Formula & Space group & System & Method & Remark & Result & lab value \\
\hline
orthorhombic Sc₄Bi₃Se & Cmmm & - & PBEsol & - & calculated energy gap 0.0 eV & - \\
CuAl2-type Ta₂Ni & - & wavelength: 633, thickness: 10 & r²SCAN, for the best-conducting or the mean polarisation & above a zero of ε1 at 1.19 eV that is too damped to count & lowest plasmon resonance energy (max-conductivity or avg. polarization) 9.02 eV & - \\
monoclinic La₈Ir₄Pd & C2/m & - & r2SCAN & - & volume per atom 31 Å³/atom & - \\
pyrochlore Y₂Mn₂O₇ & - & gap: G0W0, wavelength: 193, period: 100, width: 30, height: 150 & Meep, on r²SCAN with the gap of VASP's G₀W₀@r²SCAN & - & wire grid polarizer contrast ratio at 193 nm 23.5 dB; WGP transmission T (λ = 193 nm) 28 % & - \\
tetragonal NiRhTeO₆ & P4₂nm & - & r2SCAN & - & volume per atom 11 Å³/atom & - \\
tetragonal TiNbN₂ & P4/mmm & - & r2SCAN & - & reflectivity difference ΔR between polarisations at λ = 555 nm 0 points & - \\
Na2Ti6O13 & C2/m & - & Boltzmann equation in the hybrid HSE06 & - & κC/(κP + κC) at 300 K (phonon BTE, HSE06) 40.00 %; ratio of maximum to minimum directional lattice thermal conductivity at 300 K from the Boltzmann transport equation with HSE06 2.03; phonon thermal conductivity κph at 300 K in the direction of poorest heat conduction, calculated with HSE06 1.30 W m-1 K-1; mean relative phonon linewidth at 300 K (BTE, HSE06) 6.90 %; mean phonon thermal conductivity at 300 K from Boltzmann transport with the HSE06 hybrid functional 2.16 W m-1 K-1 & - \\
triclinic NiNbO₃ & P1̄ & - & Boltzmann equation in r²SCAN+U & - & off-diagonal share of the phonon thermal conductivity at 300 K (Hubbard-corrected r2SCAN) 3.21 %; r2SCAN+U average phonon linewidth-to-frequency ratio at 300 K 2.0 % & - \\
tetragonal Nd₃S₄ & I4/mmm & - & r2SCAN & - & formation energy per atom -2.3 eV/atom & Nd3S4 (I-43d): formation enthalpy = -388 kcal/mol (298 K) \\
tetragonal CuAlTe₂ & I4̄2d & - & QSGW with the vertex & - & Eg (QSGW with vertex corrections) 2.61 eV; minimum vertical gap Eg,dir at the vertex-corrected QSGW level 2.61 eV & band gap = 2.06 eV (chalcopyrite, 300 K), band gap = 2.06 eV \\
(011̄2) trigonal Pd₅Al₆ surface & P3̄m1 & - & r2SCAN & - & work function 4.5 eV & - \\
tetragonal WNi₄ & I4/m & - & r2SCAN & - & formation energy per atom -0.1 eV/atom & - \\
Cu3TaTe4 & P-43m & - & Boltzmann equation in r²SCAN+rVV10 & - & relative coherence contribution to the lattice thermal conductivity at 300 K (BTE, r2SCAN) 1.02 %; κL,max/κL,min at 300 K (r2SCAN, BTE) 1.00; smallest eigenvalue of the κL tensor at 300 K (r2SCAN-BTE) 5.00 W m-1 K-1; mean relative phonon linewidth at 300 K (BTE, r2SCAN) 1.03 %; BTE-calculated mean phonon thermal conductivity κph at 300 K using the r²SCAN functional 5.00 W m-1 K-1 & - \\
rhombohedral Ra₃CdO₄ & R3̄c & - & r2SCAN & - & mass per unit volume 8.35 g/cm³; formation energy with respect to competing phases 51 meV atom⁻¹; E_coh 4.29 eV/atom & - \\
orthorhombic Ti₃Zn₂Ga & Cmmm & wavelength: 555, thickness: 200 & PBEsol & - & CIELAB b* -1; CIE 1976 a,b chroma 1; flat-surface absorptance averaged over the solar spectrum 43 %; daylight transmittance at a film thickness of 200 nm 0.00 %; spectral width of the hyperbolic region 0.00 eV; reflectivity difference ΔR between polarisations at λ = 555 nm 4 points & - \\
monoclinic GeAsTe₃ & P2₁/m & - & Boltzmann equation in r²SCAN+rVV10 & - & relative coherence contribution to the lattice thermal conductivity at 300 K (BTE, r2SCAN) 25.38 %; mean relative phonon linewidth at 300 K (BTE, r2SCAN) 6.44 % & - \\
tetragonal BaNd₂ZnS₅ & I4/mcm & - & r2SCAN & - & lattice contribution to the thermal conductivity along a at 300 K (Boltzmann transport, r2SCAN functional) 1.43 W m-1 K-1; κ_lat,b (300 K, BTE, r2SCAN) 1.43 W m-1 K-1; lattice thermal conductivity along [001] at 300 K obtained by solving the BTE with r2SCAN force constants 1.37 W m-1 K-1; phonon MFP at 50% of cumulative κL at 300 K from the Boltzmann transport equation with r2SCAN 19.0 nm; isotope-pure κph at T = 300 K, averaged over directions (BTE, r2SCAN) 1.42 W m-1 K-1; proportion of heat-carrying phonon scattering due to four-phonon interactions in an r2SCAN BTE calculation at 300 K 8.4 % & - \\
monoclinic ordered In₀.₅Ga₁.₅O₃ & Cm & - & r²SCANh & - & calculated direct gap Eg^dir 3.61 eV; calculated fundamental gap including spin–orbit effects 3.56 eV; mass per unit volume 6.17 g/cm³; formation energy with respect to competing phases 24 meV atom⁻¹ & In0.5Ga1.5O3 (alloy, monoclinic beta-Ga2O3 type (dominant), C2/m): band gap = 4.55 eV (film) \\
monoclinic Nb₂Te₂S & P2₁/m & - & r2SCAN & - & shear modulus μ 37 GPa; Young's modulus of elasticity 94 GPa & - \\
monoclinic HfTi₅N₅ & Cm & wavelength: 496, thickness: 10 & r²SCAN, for the best-conducting or the mean polarisation & above a zero of ε1 at 0.53 eV that is too damped to count & lowest plasmon resonance energy (max-conductivity or avg. polarization) 15.38 eV & - \\
CaNiIn4 & Cmcm & - & r²SCAN+rVV10 & - & shear modulus μ 35 GPa; Young's modulus of elasticity 89 GPa & - \\
monoclinic GaAl₂N₃ & Cm & - & r2SCAN & - & largest principal value of the r2SCAN BTE lattice thermal conductivity tensor at 300 K 156.03 W m-1 K-1 & - \\
Na2Ni3O5 & P-1 & - & r²SCAN+U & the magnetic order is undecided & maximum on-site magnetic moment 1.49 Bohr magnetons; lowest energy among non-FM spin configurations, referenced to FM -1 meV per magnetic atom & - \\
AgCuZnSnTe4 & I-4 & - & r2SCAN & - & mass per unit volume 5.92 g/cm³; formation energy with respect to competing phases 10 meV atom⁻¹; E_coh 2.84 eV/atom & - \\